We ran mBJ on NaSr3SiS3 in Pban, No. 50 and found that its calculated Eg (mBJ) is 1.71 eV.
We ran mBJ on InGaN2 (indium gallium nitride) in P3m1, No. 156 and found that its calculated Eg (mBJ) is 0.66 eV. As measured, In0.5Ga0.5N (alloy, wurtzite, P63mc) has a band gap of 1.75 eV (film, 295 K, optical absorption).
When PbHg10TcSe4S8 in P1, No. 1 is calculated with mBJ, the calculated Eg (mBJ) is 0.27 eV.